{"formula": "HfO4Sn", "sg": "P-3m1, No. 164", "case": "-2% (0001) biaxial strain", "xc": "LDA", "volume [Å³/atom]": 12.6}
{"formula": "Ba2ZrTiO6", "sg": "Pmm2", "case": "-3% biaxial strain in the (001) plane", "xc": "GGA-PBE", "calculated band gap [eV]": 2.47, "measured": "unstrained Ba2ZrTiO6 (alloy, Pm-3m): band gap 3.3 eV (diffuse reflectance)"}